Calculated properties

When arsenic triiodide (AsI₃) (space group P3̄1m) is calculated with rev-vdW-DF2, the V/N is 38.1 Å3/atom. Experiment gives AsI3 (R-3) a volume of 40.19 Å³/atom (diffraction).
We ran PET-OMat-S (machine-learned potential) on LaAgO₂ (space group P6̄m2) and found that its V/N is 18.4 Å3/atom.
We ran PBEsol on Mg₄SSeTe₂ (space group P4̄2m) (ε_biax = +0.5% in the (001) plane) and found that its V/N is 28.6 Å3/atom.
When cobalt monosilicide (CoSi) (space group F4̄3m) is calculated with PBEsol, the V/N is 15.9 Å3/atom.
When In4GaPAs4 (space group R3m) (+1.2% uniaxial strain along [0001]) is calculated with PET-OMat-S (machine-learned potential), the V/N is 28.0 Å3/atom.
When Ge₂In₂O₅ (space group P3̄m1) is calculated with LDA, the V/N is 13.0 Å3/atom.
When IrCoSi2 (space group P21) (+2% uniaxial strain along [100]) is calculated with PET-OMat-S (machine-learned potential), the V/N is 12.4 Å3/atom.
When MgZnSSe (space group P3m1) is calculated with r2SCAN, the V/N is 22.7 Å3/atom.
We ran r2SCAN on Ti8C5 (space group R-3m) (+3% biaxial strain in the (0001) plane) and found that its V/N is 12.9 Å3/atom.
We ran LDA on hafnium titanate (HfTiO₄) (space group Pc) and found that its V/N is 10.5 Å3/atom.
When GdCo₂Ni₂B (space group Cmm2) is calculated with PBE+U, the V/N is 12.5 Å3/atom.
We ran PBEsol on NbZrTiN3 (space group P3m1) and found that its V/N is 10.5 Å3/atom.
We ran LDA on SnGe₃ (space group R3m) and found that its V/N is 24.6 Å3/atom.
When InGaO₃ (space group R3c) (ε_biax = -1.6% in the (112̄0) plane) is calculated with PBEsol, the V/N is 10.9 Å3/atom. When unstrained InGaO3 (P63/mmc) is measured, the volume is 11.42 Å³/atom (diffraction).
When lead zirconate (PbZrO₃) (space group Amm2) (uniaxial [010] strain of -0.75%) is calculated with PET-OMat-S (machine-learned potential), the V/N is 15.0 Å3/atom. Measurements on unstrained PbZrO3 (Amm2) find a volume of 14.36 Å³/atom (diffraction).
We ran r2SCAN on antifluorite potassium selenide (ε_biax = +1.5% in the (001) plane) and found that its V/N is 38.5 Å3/atom. As measured, unstrained K2Se (Fm-3m) has a volume of 37.69 Å³/atom (diffraction).
We ran PBE on CuGaCr4S8 (space group F-43m) (-1% uniaxial strain along [111]) and found that its V/N is 17.6 Å3/atom.
We ran PBE on InBTeF₄ (space group F4̄3m) and found that its V/N is 16.3 Å3/atom.
We ran PBEsol on ZrTa₂C₃ (space group P3̄m1) (ε_biax = +1.2% in the (0001) plane) and found that its V/N is 11.7 Å3/atom.
When Mn3RhN (space group Pm-3m) (at 3 GPa) is calculated with PBE+rVV10L, the V/N is 10.4 Å3/atom.
When Cu2CdZnO4 (space group Pm) is calculated with r2SCAN, the V/N is 12.6 Å3/atom.
We ran PET-OMAD-S (machine-learned potential) on Ta₂NbAsO₁₀ (space group Pm) (10 GPa) and found that its V/N is 12.7 Å3/atom.
We ran PET-OMAD-S (machine-learned potential) on RhPtCo₃Al₁₀ (space group Pm) (ε_biax = +2.25% in the (001) plane) and found that its V/N is 16.0 Å3/atom.
We ran SevenNet-l3i5 (machine-learned potential) on PtCoSi₄ (space group P4/mmm) and found that its V/N is 14.3 Å3/atom.